Calculated properties

InAlS3 (Cm); SevenNet-l3i5+D3(BJ) (machine-learned potential); shear modulus (Hill average) 26.01 GPa; Young's modulus (Hill average) 68.48 GPa; Poisson's ratio (Hill average) 0.317; longitudinal speed of sound in a polycrystal 5.032 km/s; transverse speed of sound in a polycrystal 2.607 km/s; elastic Debye temperature 316.7 K
AlBNSb (P-6m2, hexagonal); PBE+D3(BJ); energy of formation 0.42 eV per atom
triiron tetraselenide (C2/m, monoclinic), -0.8% biaxial strain in the (010) plane; PBEsol; lattice constant a 11.79 Å; lattice constant b 3.446 Å; lattice constant c 5.895 Å; density 7.506 g/cm³; mean distance to the nearest neighbour 2.349 Å; shortest distance from Se to its first shell of neighbours 2.323 Å [measured: Fe3Se4 (C2/m): b = 3.54 Å (diffraction, on the paper's own axes); unstrained Fe3Se4 (monoclinic, pseudo NiAs type, C2/m): density 6.52 g/cm³ (powder, 293 K, X-ray density from cell, neutron diffraction)]
barium boride (Pm-3m, cubic); PET-OMAD-S (machine-learned potential); shear modulus (Hill average) 147.7 GPa; Young's modulus (Hill average) 332.2 GPa; elastic constant C11 387.0 GPa; elastic constant C12 27.85 GPa; elastic constant C44 129.5 GPa; Poisson's ratio (Hill average) 0.125 [measured: Young's modulus 385 GPa (CaB6 type)]
Fe₉PtPd₂ (Cmmm, orthorhombic), +3.6% shear strain between [100] and [010]; LDA; computed band gap 0.00 eV
MgZnO₂ (P3m1, trigonal), +1% biaxial strain in the (0001) plane; PBE; strain normal to the (0001) plane -1.065 %
NiAs-type AlP (P63/mmc), +0.5% biaxial strain in the (0001) plane; PBE; volume 16.5 Å³ per atom
VNbO₄ (Cmmm, orthorhombic); revPBE; net moment 0.33 μB per atom